DFT results

crystal; space group; case; experiment; functional; remark; result
Ca2TiGeO6; R3; -; -; PBEsol+U; doubtful; hole mass (harmonic mean over directions) 2.634 m_e
HfPtSi2; Pmc21, No. 26; -1.2% (010) biaxial strain; -; LDA; doubtful: it relaxed to a cell whose proportions differ from the given one's by over 8%; computed band gap 0.00 eV
WNb2C3; P-3m1, No. 164; -1% (0001) biaxial strain; -; PET-OMAD-S (machine-learned potential); -; volume 10.7 Å³/atom
anatase HfO2; I41/amd, No. 141; +0.5% (001) biaxial strain; HfO2 (phase not stated): band gap = 6.0 eV (gate oxide); r2SCAN; -; computed band gap 4.98 eV
Li2SnMoO6; R3, No. 146; -; -; AM05; -; hole mass (harmonic mean over directions) 1.894 m_e
Ca2ZrRuO6; C2/m, No. 12; -; -; SevenNet-0 (machine-learned potential); -; volume 12.7 Å³/atom
open-framework Si (Si24); Cmcm; -3% biaxial strain in the (100) plane; unstrained Si (Fd-3m): volume = 20.02 Å³/atom (298 K, diffraction); r2SCAN+rVV10; -; volume 20.7 Å³/atom
YScLa2O6; P-3m1, No. 164; -; -; PBEsol; -; energy of formation -3.28 eV/atom
2H-GaSb; -; -; GaSb (P63mc): band gap = 0.84 eV (nanostructure, monochromated valence EELS onset); B3LYP; doubtful: the run may have ended in a false, metastable or unconverged electronic or spin state; computed smallest direct gap 0.355 eV
ordered Ge0.5Si0.5O2; C2221, No. 20; uniaxial ε_[001] = +2%, ε_⊥ = 0; -; PBEsol; -; static permittivity 4.8
Zn3Si2GeN6; P31m; +0.8% uniaxial strain along [11-20]; -; PBE; -; mean transverse strain -0.196 %
Si5C2Ge3; I-4m2; +3% biaxial strain in the (001) plane; -; GFN1-xTB (tight binding); -; volume 18.0 Å³/atom